Simulation summary

crystal & symmetry & system & theory & result & experiment \\
\hline
Co5Y2P2 & P4/mmm & (001) biaxial strain, ε = +3% & SevenNet-0 (machine-learned potential) & average volume per atom 14.5 Å3/atom & - \\
ZrPbO3 & Amm2 & -0.75% [001] uniaxial strain & GGA-PBEsol & average volume per atom 14.4 Å3/atom & unstrained ZrPbO3 (Amm2): volume 14.36 Å³/atom (diffraction) \\
Sn2SiGe2 & R3m & (0001) biaxial strain, ε = -1.2% & GGA-PBEsol & average volume per atom 26.3 Å3/atom & - \\
B6As5Sb & Pm & - & r2SCAN meta-GGA & formation energy per atom 0.00 eV atom⁻¹ & - \\